DFT-PBE gives Cu2O (space group Pn-3m) (+1% biaxial strain in the (111) plane) a cell parameter a of 4.303 Å, a mass per unit volume of 5.969 g/cm3, an avg. NN distance rNN of 1.862 Å, a shortest Cu–neighbor distance in the first coordination shell of 1.860 Å, a d_max from Cu to its first coordination shell of 1.865 Å and a strain component in the direction normal to (111) of -1.730 %. Experimentally, unstrained Cu2O (cubic, Pn-3m) has a = 4.26 Å. Experimentally, unstrained Cu2O (cuprite, Pn-3m) has a density of 6.1 g/cm³ (specific gravity). DFT-r2SCAN predicts that cubic TaZr3C4 (space group No. 221) has a Poisson's ratio νH in the Hill approximation of 0.201, a polycrystalline P-wave velocity of 7.845 km/s, a vt (polycrystal) of 4.800 km/s and a θD^el of 679.8 K. DFT-PBE gives a sheet of Bi2Te3 (-1% biaxial strain in its plane) a strain energy per atom of 1.504 meV atom⁻¹ and an average in-plane stress (tensile positive) of -0.697 N/m. DFT-PBE predicts that WReO6 (space group P4/mmm) (-1.2% biaxial strain in the (001) plane) (remark: doubtful) has a shortest O–neighbor distance in the first coordination shell of 1.876 Å. PBE+U gives orthorhombic CrCu2Ca2O5 (space group No. 65) a V/N of 12.5 Å3/atom. DFT-PBEsol gives orthorhombic Mg3PAs (space group No. 25) (+3% biaxial strain in the (001) plane) a cell parameter a of 4.358 Å, a lattice parameter b of 4.464 Å, a c-axis lattice parameter of 6.097 Å, a mass per unit volume of 2.503 g/cm3, an avg. NN distance rNN of 2.643 Å and a shortest P–neighbor distance in the first coordination shell of 2.617 Å. DFT-PBE gives orthorhombic TaBiSr2O6 (space group No. 25) a calculated bandgap of 1.89 eV. HSE06@PBE gives trigonal Sn3S5Se (space group No. 156) (-1.5% biaxial strain in the (0001) plane) a calculated bandgap of 1.31 eV. HSE06@PBE gives B2 KI (+1.6% biaxial strain in the (110) plane) a calculated smallest valence-to-conduction band gap at the same k-point of 4.617 eV. As measured, unstrained KI (B1 (NaCl-type), Fm-3m) has a band gap of 6.2 eV. DFT-r2SCAN predicts that trigonal Al3P2As (space group No. 156) has a V/N of 21.3 Å3/atom. DFT-r2SCAN gives MgScAgTl (space group F-43m) (remark: without LO-TO splitting) a highest phonon wavenumber at q = 0 (without LO–TO splitting) of 212 cm-1. DFT-PBEsol gives tetragonal Zn3Mn (space group No. 123) (-0.8% biaxial strain in the (001) plane) a cell parameter a of 3.767 Å, a c-axis lattice parameter of 3.634 Å, a mass per unit volume of 8.088 g/cm3, an avg. NN distance rNN of 2.617 Å, a shortest Mn–neighbor distance in the first coordination shell of 2.617 Å and a d_max from Mn to its first coordination shell of 2.663 Å. PET-OMat-S (machine-learned potential) gives NiAs-type MnSe (+1% biaxial strain in the (0001) plane) a strain energy per atom of 1.174 meV atom⁻¹ and a mean in-plane stress σ∥ (positive = tensile) of 0.952 GPa. GFN1-xTB (tight binding) gives trigonal GeSi7C8 (space group No. 156) (-1.5% uniaxial strain along [0001]) a CBM effective mass of 0.60 m_0. RPBE gives monoclinic Fe3Mn (space group No. 12) (+3% uniaxial strain along [001]) a calculated bandgap of 0.00 eV. DFT-r2SCAN gives brannerite-type V2ZnO6 a V/N of 11.0 Å3/atom. In the lab, V2ZnO6 (C2) shows a volume of 11.07 Å³/atom (diffraction).